r2SCAN+D4 predicts that demicheleite-(Br) (BiBrS) has a volume of 27.7 Å³ per atom. Experiment gives it a volume of 26.00 Å³/atom (diffraction).

PET-OMat-S (machine-learned potential) predicts that orthorhombic CoO4V (Cmmm) has a volume of 9.5 Å³ per atom.

DFT-r2SCAN predicts that tetragonal ordered Sn0.75Si0.25O2 (I-42m) has a volume of 10.5 Å³ per atom.

HSE06+D3 predicts that ZrS2I2 (P-1) (+1.5% biaxial strain in the (001) plane, other dimensions held) has a calculated smallest direct gap of 2.213 eV, an energy relative to the unstrained cell of 2.726 meV/atom and a mean in-plane stress, positive in tension of 0.932 GPa.